Formula  Space group  System  Theory  Remark  Result  expt.
C16H10HgN4O2  P-1  1.5 GPa  rVV10  -  conduction-band effective mass 0.81 m0  -
Ga2TeS  P4/mmm  -  rSCAN  -  cell volume per atom 21.9 A^3/atom  -
vanadium(III) bromide  C2/m  -  HSE06+D3(BJ)  -  calculated band gap Eg 2.17 eV  -
TiFe4Zn  F-43m  -  PET-OMat-S (machine-learned potential)  -  enthalpy of formation -0.16 eV atom⁻¹  -
Pd5InSb  P4/mmm  -  PET-OMAD-S (machine-learned potential)  -  cell volume per atom 16.9 A^3/atom  -
V2SSe3  Pmm2  -  rVV10  -  unit-cell parameter a 3.335 Å; unit cell dimension b 12.62 Å; cell length c 5.777 Å; ρ 5.065 g/cm^3; mean nearest-neighbour distance 2.475 Å  -
TiCo  Pm-3m  under uniaxial strain of -1.2% in the [111] direction  MEAM (force field)  -  cell volume per atom 12.4 A^3/atom  -
β-iron disilicide  -  4 GPa  r2SCAN+rVV10  -  calculated direct gap Eg,dir 1.110 eV  FeSi2 (β, Cmce) at ambient pressure: smallest direct gap = 0.85 eV
double perovskite NaLa2TaO6  -  +1.5% [010]/[001] shear strain  r2SCAN  doubtful  conduction-band effective mass 2.46 m0  -
FeSn  P6/mmm  -  PBEsol  -  calculated band gap Eg 0.00 eV  band gap = 0 eV (metallic, no gap)
Y2Mn3CoGa4  P-4m2  -  PET-OMat-S (machine-learned potential)  not the ground state  Hill-averaged shear modulus GH 33.83 GPa; Young's modulus (Voigt–Reuss–Hill average) 90.05 GPa; elastic tensor component C11 102.9 GPa; elastic tensor component C12 76.97 GPa; elastic tensor component C13 77.51 GPa; elastic tensor component C33 137.8 GPa  -
Sr2ZrHfO6  Fm-3m  on the lattice of Sr2ZrTiO6  mTASK  -  conduction-band effective mass 0.48 m0  -
LuAg2O4  I41/a  constrained to the LuCu2O4 lattice  r2SCAN  -  calculated band gap Eg 0.00 eV  -
WSbBi  I4/mmm  -  rev-vdW-DF2  -  average DOS within approximately ±0.2 eV of the Fermi level 0.491 states/eV per atom  -
TaMo2Se2Te4  P3m1  -  rVV10  -  enthalpy of formation -0.34 eV atom⁻¹  -
RbCuGaF6  P312  -  rSCAN  -  magnetic moment 0.11 μB per atom  -